formula & space group & case & theory & remark & result & experimental value \\
\hline
AsGaInN & Pm & - & SevenNet-l3i5 (machine-learned potential) & - & formation enthalpy -0.01 eV per atom & - \\
Al2As6Ga3In & Pm & - & PBE+D3 & doubtful: it includes the strain energy of another functional's geometry & formation enthalpy -0.36 eV per atom & - \\
MoSe4Ta & P-6m2 & neutral Ta interstitial (Ta_i), calculated in a cell of 24 atoms & r²SCAN+D3(BJ) & - & maximum atomic displacement in the host lattice 0.199 Å & - \\
NbSnS4 & P2/m & sheet, 2 layers & rev-vdW-DF2 & - & WF 6.11 eV & - \\
rhombohedral graphite (C) & R-3m & sheet, 1 layer & LDA (VWN) & - & calculated VBM–CBM gap 0.00 eV & C (graphene, P6/mmm): band gap 0.26 eV (film, epitaxial monolayer on SiC, substrate-induced gap) \\
ScAlSb2 & R3m & (11-20) surface, 8.9 Å film & HSE06 & doubtful: the cells may differ in a second way, such as a distortion that only some of them made, so their differences needn't come from the stated change & E_vac − E_VBM 5.38 eV & - \\
CuGaSSe(0 1 0) surface & Cc & slab thickness = 7.8 Å & LDA & doubtful: it includes the strain energy of another functional's geometry & specific surface energy 0.58 J m⁻² & - \\
CuIn2(0 1 0) surface & C2/m & slab thickness = 5.2 Å & PBEsol & - & calculated VBM–CBM gap 0.00 eV & - \\
rocksalt PY & Fm-3m & - & WC & - & arithmetic mean of the Voigt and Reuss shear moduli 62.24 GPa; Young's modulus E in the Hill approximation 152.5 GPa; elastic stiffness coefficient c11 221.9 GPa; elastic stiffness coefficient c12 27.52 GPa; elastic stiffness coefficient c44 45.82 GPa; VRH Poisson's ratio 0.225 & - \\
nitratine (NaNO3) & R-3c & F substituting for O, 16.7% F & r²SCAN & - & length of lattice vector a 5.144 Å; lattice constant c 16.54 Å; ⟨d_NN⟩ at the dopant site 2.122 Å; relative change in volume per atom 4.978 % & - \\
Al5GaSb6 & P3m1 & neutral Sb interstitial (Sb_i), calculated in a cell of 36 atoms & HSE06 & doubtful & net spin magnetic moment per cell 0.000 μ_B; maximum local spin moment 0.000 μ_B & - \\
CdO6Zn5 & R3 & - & HSE06@PBE & - & calculated VBM–CBM gap 2.17 eV & - \\
ordered Mg0.5Zn0.5O(11-20) surface & R3m & slab thickness = 9.7 Å & HSE06@PBE & - & electron affinity χ 3.39 eV & - \\
AsIn3P2 & I-4m2 & - & LAK & - & calculated VBM–CBM gap 1.04 eV & - \\
TiAl & P4/nmm & - & PBEsol & - & calculated VBM–CBM gap 0.00 eV & TiAl (P4/mmm): band gap 0 eV (metallic, no gap) \\
ordered Zr0.5Ti0.5Ta6 & R-3 & - & vdW-DF-cx & - & calculated VBM–CBM gap 0.00 eV & - \\
ordered W0.5Mo0.5Al5 & P312 & Si atom occupying an Al lattice site (Si_Al) (site 4 of 5), substitution level 1/30 & PBE & - & DOS near E_F (about ±0.4 eV) 0.212 states/eV per atom & - \\
AsLi2PZn2(11-20) surface & R3m & slab thickness = 8.3 Å & LDA & - & calculated minimum direct band gap 1.200 eV & - \\
C49 Si2Ti(0 0 1) surface & Cmcm & slab thickness = 5.4 Å & MACE-MPA-0 (machine-learned potential) & - & specific surface energy 1.84 J m⁻² & - \\
FeO6RuSr2 & Fm-3m & - & PBE & not the ground state; doubtful & magnetic moment per atom 0.68 μB per atom & - \\
pyrite PdSe2(0 1 0) surface & - & slab thickness = 12.5 Å & r²SCAN & - & WF 4.86 eV & PdSe2 (puckered pentagonal layered, Pbca): work function 4.88 eV (film, 20 layers, Kelvin probe force microscopy) \\
B3 AlP(1 1 0) surface & - & slab thickness = 17.5 Å & PBE & - & E_vac − E_VBM 5.70 eV & - \\
SnMoSSe3 & Cm & sheet, 1 layer & PBE+D3(BJ) & - & cleaving energy 0.47 J m⁻² & - \\
ordered InAs0.75P0.25 & P-43m & neutral As interstitial (As_i), calculated in a cell of 32 atoms & PBEsol & - & maximum atomic displacement in the host lattice 1.150 Å & - \\
SiTi & - & (100)-oriented slab, approximately 11 Å thick, with Zr on the outermost Ti sites & LDA (VWN) & doubtful & DOS near E_F (about ±0.2 eV) 0.601 states/eV per atom & - \\
ordered MgS0.5Se0.5 & I-4m2 & Cl atom occupying a S lattice site (Cl_S), substitution level 1/8 & PET-OMat-S (machine-learned potential) & - & substitutional energy 0.51 eV & - \\
CoIrRu & P3m1 & - & MACE-MPA-0 (machine-learned potential) & - & elastic stiffness coefficient c44 141.5 GPa; VRH Poisson's ratio 0.255; aggregate compressional wave velocity V_P 5.895 km/s; transverse elastic wave velocity in the polycrystal 3.379 km/s; Debye temperature Θ_D from the average sound velocity 472.0 K & - \\
As2Cl2NbV & P2/m & Ta atom occupying a Nb lattice site (Ta_Nb), substitution level 1/4 & r²SCAN & - & DOS near E_F (about ±0.4 eV) 0.330 states/eV per atom; net spin magnetic moment per cell 0.001 μ_B & - \\
BiSbSe3 & R3m & isolated sheet, 1 ML & HSE06 & - & calculated VBM–CBM gap 1.22 eV & - \\
ordered Ga0.8Al0.2P(1 0 0) surface & Imm2 & slab thickness = 3.9 Å & HSE06@PBE & - & electron affinity χ 3.47 eV & - \\
H2Cd2O2BrCl & P3m1 & (11-20) surface, 7.4 Å film & HSE06 & - & calculated VBM–CBM gap 4.22 eV & - \\
KAg2SbTe4 & I-42m & (100) surface, 14.6 Å film & RPBE & - & electron affinity χ 3.33 eV & - \\